DFT results

crystal & space group & theory & result & lab value \\
\hline
rubidium chloride (RbCl2) & I4/mmm, tetragonal & HSE06 & calculated E_g (direct) 4.248 eV & - \\
cesium copper arsenide (Cs5CuAs2) & R-3m, rhombohedral & PBEsol & formation energy from the elements -0.31 eV atom⁻¹ & - \\
lithium gold phosphide (LiAuP2) & Cm, monoclinic & MACE-MPA-0 (machine-learned potential) & cell volume per atom 19.9 Å³ per atom & - \\
zinc-blende ZnS & F-43m & BLYP+D3(BJ) & average ε_∞ 5.878; zero-frequency electronic refractive index (directional average) 2.425; optical birefringence (extraordinary minus ordinary) 0.000 & electronic permittivity 5.13, refractive index 2.4 (β); ZnS (wurtzite, P63mc): size of the birefringence 0.004 (single crystal, at 1400 nm) \\